Computed values

GGA-PBE predicts that ZrTiTa2Ir4Si4 in #6 has a cell parameter a of 6.422 Å, a unit-cell parameter b of 3.869 Å, a cell length c of 7.336 Å, a mass density of 12.59 g/cc, an average nearest-neighbor distance ⟨d_NN⟩ of 2.514 Å and a conventional unit-cell parameter β of 90.21 °.

PBE+D3(BJ) predicts that monoclinic barium bismuthate in #12 (remark: doubtful: the gap is so narrow that the bands may be crossed or inverted) has a computed band-gap energy of 0.14 eV.

r²SCAN+rVV10 gives ordered Ga0.5Al0.5Sb in #8 (-2% equibiaxial strain in (001)) a DOS near E_F (about ±0.2 eV) of 0.372 states/eV per atom.

GGA-PBEsol predicts that Ta2CrCN2 in #187 (at the lattice parameters of Ta2WCN2) (remark: doubtful) has a ρλ along the c-axis of 69.61 10⁻¹⁶ Ω m².

HSE06@PBE gives HfSSe in P3m1 a computed minimum direct energy gap of 1.908 eV.

GGA-PBEsol predicts that NaCrO2 (sodium chromite) in #12 (at the lattice parameters of CuCrO2) has a net magnetic moment μ of 0.00 μ_B/atom.

LDA predicts that NiAs-type titanium monosulfide (-0.8% [0001] uniaxial strain) has a DOS near E_F (about ±0.2 eV) of 0.593 states/eV per atom.

GGA-PBE predicts that Sr2ZrTiO6 in #87 has a computed minimum direct energy gap of 2.798 eV.

GGA-PBEsol predicts that ReSb4 in #2 (+0.5% equibiaxial strain in (100)) has a maximum first-shell bond length around rhenium of 2.732 Å and a lattice strain perpendicular to the (100) planes of -0.314 %.

r²SCAN predicts that In8P3As5 in Pm (Pm order with 54% unlike pairs) has a V/N of 27.4 Å^3/atom.

Measurements on unstrained BN (hexagonal layered (h-BN), P63/mmc) find a highest zone-centre phonon of 1365 cm⁻¹ (powder, Raman spectroscopy). non-SCC DFTB (tight binding) gives w-boron nitride in #186 (-0.75% equibiaxial strain in (0001)) (remark: without LO-TO splitting) a top zone-centre optical mode of 974 cm^-1.

GGA-PBEsol gives AgFeS2O8 in C2/m a largest local magnetic moment (spin contribution) of 3.994 μ_B.